First-principles data

PET-OMat-S (machine-learned potential) predicts that In5PAs2Sb2 (Cm) has a bulk elastic modulus of 44 GPa. GGA-PBEsol gives GeSiCSn (Pmn2<sub>1</sub>) (-2% [001] uniaxial strain) a distance from C to its farthest first-shell neighbor of 1.876 angstrom and a strain averaged over the two transverse directions of 0.633 %. PET-OMat-S (machine-learned potential) predicts that Hg<sub>2</sub>CdTe<sub>3</sub> (C2) has a volume of 33.8 Å3/atom. GGA-PBE predicts that AuFe<sub>2</sub>Ge<sub>2</sub> (Pmma) has a volume of 15.1 Å3/atom. WC gives rock-salt GeSe (Fm-3m) (at 0.5 GPa) a volume of 21.4 Å3/atom. Measurements on GeSe (Pnma) at ambient pressure find a volume of 22.91 Å³/atom (diffraction). GGA-PBEsol gives YVO4 (I41/amd) (-1.5% uniaxial strain along [110]) an a of 7.096 angstrom, a c-axis length of 6.252 angstrom, a crystal density of 4.302 g/cm3, a nearest-neighbor distance averaged over all atoms of 1.805 angstrom, a distance from vanadium to the closest atom in its first coordination shell of 1.709 angstrom and a distance from V to its farthest first-shell neighbor of 1.709 angstrom. Experimentally, unstrained YVO4 (I41/amd) has a = 7.1, c = 6.27 Å (X-ray diffraction) and a density of 4.22 g/cm³ (298 K). SCAN gives MoHfS<sub>2</sub>Te<sub>2</sub> (P3m1) ((0001) plane strained biaxially by +1.6%) a D(E) averaged from about 0.2 eV below to about 0.2 eV above E<sub>F</sub> of 0.294 states/eV per atom. r2SCAN+rVV10 predicts that PbSiP<sub>2</sub> (R3m) ((0001) plane strained biaxially by +1.6%) has a theoretical band-gap energy of 0.57 eV. MACE-MPA-0 (machine-learned potential) gives Al<sub>2</sub>NiCo (P4/mmm) a heat of formation of -0.63 eV per atom. rev-vdW-DF2 predicts that CdPbBr<sub>4</sub> (P2/m) has a lowest optical phonon frequency at Γ (imaginary shown as negative) of 32.10 1/cm. PET-OMAD-S+D3(BJ) (machine-learned potential) predicts that Al<sub>2</sub>YScN<sub>4</sub> (P-42m) has a lowest optical phonon frequency at Γ (imaginary shown as negative) of 132.8 1/cm. GGA-PBE gives Cd2SSe (P63mc) (remark: without LO-TO splitting) a highest optical phonon frequency at Γ of 274 1/cm. GGA-PBE gives HfTiS<sub>4</sub> (P-3m1) (remark: doubtful: it includes the strain energy of another functional's geometry) a heat of formation of -1.48 eV per atom. GGA-PBEsol gives AuNiPdSn (P3m1) a volume of 16.6 Å3/atom. GGA-PBE gives MgZn3Se4 (Pm-3m) a G<sub>VRH</sub> of 33.85 GPa, a VRH Young's modulus of 87.00 GPa, a single-crystal elastic constant C11 of 111.5 GPa, a single-crystal elastic constant C12 of 45.44 GPa, a single-crystal elastic constant C44 of 34.40 GPa and a Poisson's ratio (Hill) of 0.285. mBJ+SOC predicts that Pb4SSeTe2 (Pmm2) (+0.8% equibiaxial strain in (010)) (remark: doubtful) has a conduction-band effective mass of 0.09 m_0. GGA-PBEsol predicts that SnZrSr<sub>2</sub>O<sub>6</sub> (P4mm) has a relative energy vs. the Pmm2 polymorph of 0.11 meV per atom. GGA-PBEsol predicts that chalcopyrite AlAgTe<sub>2</sub> has a G<sub>VRH</sub> of 17.82 GPa, a VRH Young's modulus of 47.85 GPa, a single-crystal elastic constant C11 of 66.82 GPa, a single-crystal elastic constant C12 of 42.72 GPa and a single-crystal elastic constant C13 of 43.42 GPa. GGA-PBEsol predicts that MgCuSe<sub>2</sub> (R3m) (+2% [0001] uniaxial strain) has a theoretical band-gap energy of 0.00 eV. GGA-PBEsol predicts that W<sub>2</sub>Zn<sub>3</sub>Mg<sub>3</sub>N<sub>8</sub> (Pm) (+3% biaxial (001) strain at constant perpendicular cell length) has a conduction-band effective mass of 1.08 m_0. PET-OMat-S (machine-learned potential) predicts that GeSi2 (C2/m) has a volume of 21.4 Å3/atom. LDA predicts that t-HfO<sub>2</sub> (+1.6% [100] uniaxial strain) has a static dielectric constant κ of 54.6. Experiment gives unstrained HfO2 (phase not stated) a static permittivity of 25 (bulk value). GGA-PBEsol predicts that Cd<sub>6</sub>S<sub>5</sub>Se (P3m1) has a theoretical band-gap energy of 0.68 eV. r²SCAN predicts that L12-ordered Ni<sub>3</sub>Co has a volume of 10.6 Å3/atom. GGA-PBEsol predicts that PbHfO3 (Amm2) has an orientationally averaged effective hole mass (harmonic average) of 0.572 m_0. MACE-MPA-0 (machine-learned potential) gives Bi<sub>3</sub>Sb (Cm) (+0.75% [100] uniaxial strain) a volume of 36.0 Å3/atom. GGA-PBE predicts that Pb<sub>6</sub>S<sub>5</sub>Te (P3m1) has an orientationally averaged effective hole mass (harmonic average) of 0.317 m_0. GGA-PBEsol gives NbZr<sub>2</sub>HfO<sub>8</sub> (P2/m) (remark: doubtful) a D(E) averaged from about 0.4 eV below to about 0.4 eV above E<sub>F</sub> of 0.332 states/eV per atom. r²SCAN predicts that Sr2OCl2 (Cmmm) (at 3 GPa) has a volume of 22.6 Å3/atom. GGA-PBE predicts that Hf<sub>3</sub>La<sub>2</sub>SrO<sub>9</sub> (P-3m1) has a D(E) averaged from about 0.4 eV below to about 0.4 eV above E<sub>F</sub> of 0.427 states/eV per atom. SevenNet-0 (machine-learned potential) gives TiAl<sub>2</sub>SrO<sub>6</sub> (R32) a volume of 10.4 Å3/atom. GGA-PBEsol predicts that LaTaO4 (P-4m2) has a volume of 12.3 Å3/atom. Experiment gives LaTaO4 (Cmc21) a volume of 13.63 Å³/atom (diffraction).